{"compound": "ordered Si0.5Ge0.5", "space_group": "#51", "method": "GFN1-xTB (tight binding)", "elastic-constant Debye temperature TD [K]": 380.1}
{"compound": "fct CoPt", "system": "NSP calculation", "measured": "CoPt (P4/mmm): a = 2.691, c = 3.684 Å (diffraction); CoPt (phase not stated): density 15.74 g/cm³ (annealed, partially ordered)", "method": "PBEsol", "length of lattice vector a [Å]": 2.647, "unit cell dimension c [Å]": 3.579, "ρ [g/cm³]": 16.83, "mean distance to the closest neighbouring atom [Å]": 2.589}
{"compound": "TiMoCoAl5", "space_group": "#123", "system": "+1.5% [100] uniaxial strain, lateral dimensions fixed", "method": "r²SCAN", "average DOS within approximately ±0.2 eV of the Fermi level [states/eV per atom]": 0.630}
{"compound": "α-SnSe", "space_group": "#62", "method": "rev-vdW-DF2", "longest Sn bond length in the first coordination shell [Å]": 2.826}
{"compound": "ordered CdS0.5Se0.5", "space_group": "#26", "method": "PBEsol", "computed bandgap [eV]": 0.76}
{"compound": "ordered Sn0.25Ge0.75S0.5Se0.5", "space_group": "#6", "method": "PBE", "computed minimum direct band gap [eV]": 1.011}
{"compound": "In2GaPAs2", "space_group": "#8", "system": "+1% isotropic strain within the (001) plane", "method": "LDA", "E(ε) − E(0) [meV atom⁻¹]": 1.706, "mean in-plane stress σ∥ (positive = tensile) [GPa]": 1.076}
{"compound": "In2SbCl", "space_group": "#31", "system": "-2% [010] uniaxial strain", "method": "PBEsol", "E(ε) − E(0) [meV atom⁻¹]": 1.438, "uniaxial stress (tension positive) [GPa]": -0.805}